Computed values

## wurtzite ZnS in P63mc
AM05 results
volume: 19.4 Å³/atom
experiment: volume = 19.81 Å³/atom (diffraction)

## K3B6O10Cl (KBOC) in R3m
BLYP results
volume: 13.9 Å³/atom
experiment: volume = 12.99 Å³/atom (296 K, diffraction)

## AlB2-type scandium diboride
MS2 results
volume: 10.0 Å³/atom
experiment: volume = 10.08 Å³/atom (diffraction)

## vacancy-ordered double perovskite Rb2SnBr6 in Fm-3m
BLYP results
volume: 40.6 Å³/atom

## hexagonal close-packed yttrium
PBEsol, at 300 K with vibrations, on the crystal relaxed again in that results
volume: 31.5 Å³/atom
experiment: volume = 33.18 Å³/atom (diffraction)

## MgAgAs-type hafnium nickel tin
r2SCAN meta-GGA results
volume: 18.6 Å³/atom
experiment: volume = 18.77 Å³/atom (diffraction)

## BaFe2Se3 in Pnma
r2SCAN+rVV10 results
volume: 24.7 Å³/atom
experiment: volume = 25.21 Å³/atom (300 K, diffraction)

## vacancy-ordered double perovskite cesium hexabromostannate in Fm-3m
BLYP results
volume: 44.1 Å³/atom

## HoPt3 in Pm-3m
vdW-DF-cx results
volume: 16.7 Å³/atom
experiment: volume = 16.78 Å³/atom (diffraction)

## Rh2O3 (rhodium(III) oxide) in R-3c
RPBE results
volume: 11.1 Å³/atom

## rocksalt uranium monoxide
BLYP results
volume: 15.3 Å³/atom
experiment: volume = 14.89 Å³/atom (diffraction)

## rocksalt cesium fluoride in Fm-3m
HSE06 hybrid DFT results
volume: 28.0 Å³/atom
experiment: volume = 27.11 Å³/atom (diffraction)